Calculated properties

Compound & Symmetry & System & Method & Remark & ω_max(Γ) [cm^-1] & measured \\
\hline
YTa2Ni2 intermetallic & #139 & - & HSE06 & without LO-TO splitting & 246 & - \\
GeTe2 & P-3m1 & on the lattice of PtTe2 & WC & without LO-TO splitting & 195 & - \\
vanadium ruthenium phosphide (VRuP) & #216 & - & r2SCAN & without LO-TO splitting & 318 & - \\
BiSeBr & #11 & - & PET-MAD-S 1.6+D3(BJ) (machine-learned potential) & without LO-TO splitting & 181 & BiSeBr (Pnma): highest zone-centre phonon 180 cm⁻¹ (film, Raman) \\
zirconium phosphide (Zr3P4) & #220 & - & PBEsol & without LO-TO splitting & 346 & - \\
titanium indium carbide (Ti2InC) & #160 & - & HSE06 & without LO-TO splitting & 651 & - \\
platinum lead fluoride (PtPbF6) & #148 & - & PET-MAD-S 1.6 (machine-learned potential) & without LO-TO splitting & 579 & - \\
SrBeSbH & #156 & +3% strain along [0001], no Poisson relaxation & r2SCAN & without LO-TO splitting & 1470 & - \\